Computed values

When a sheet of AlNbAs2Br2 is calculated with r²SCAN (remark: doubtful), the electron affinity (EA) is 4.97 eV.
When ordered Al0.5Ga0.5N (P3m1, trigonal) is calculated with PBE, the cell volume per atom is 11.2 Å3/atom.
We ran GFN1-xTB (tight binding) on Bi2Te2Se (R-3m, rhombohedral) ((0001) in-plane biaxial strain of -1.5%) and found that its cell volume per atom is 28.2 Å3/atom.
We ran HSE06@PBE on ordered Mg0.25Zn0.75S (P-43m, cubic) and found that its calculated Eg^dir is 3.364 eV. Experiment gives Mg0.25Zn0.75S (alloy, P63mc) a band gap of 3.95 eV (film, 300 K, optical transmission).
When Pb2HfRuO6 (P4/mmm, tetragonal) is calculated with SevenNet-0 (machine-learned potential), the lowest zone-center optical phonon frequency (negative if imaginary) is -124.8 cm^-1.
We ran PBEsol on In3AlAs3Bi (Amm2) and found that its cell volume per atom is 29.0 Å3/atom.
We ran r²SCAN+rVV10 on LaNi2Ge2 (I4/mmm, tetragonal) and found that its calculated bandgap energy is 0.00 eV. When it is measured, the band gap is 0 eV (a metal, no gap).
We ran SevenNet-0 (machine-learned potential) on ordered Ta0.25Nb0.75O2 (Pmmm, orthorhombic) and found that its cell volume per atom is 12.2 Å3/atom.
When TaVO4 (Pmn21) is calculated with LDA (remark: doubtful: it includes the strain energy of another functional's geometry), the enthalpy of formation is -3.10 eV atom⁻¹.
We ran LDA on P-gold(I) bromide ((001) in-plane biaxial strain of -1.2%) and found that its calculated Eg^dir is 1.297 eV.
When MnNbO4 (Cmmm, orthorhombic) is calculated with LDA (remark: not the ground state), the magnetic moment is 0.67 μ_B/atom.
When AgBiSbI (R3m, rhombohedral) is calculated with LDA (remark: doubtful), the c44 is 12.08 GPa and the VRH Poisson's ratio is 0.349.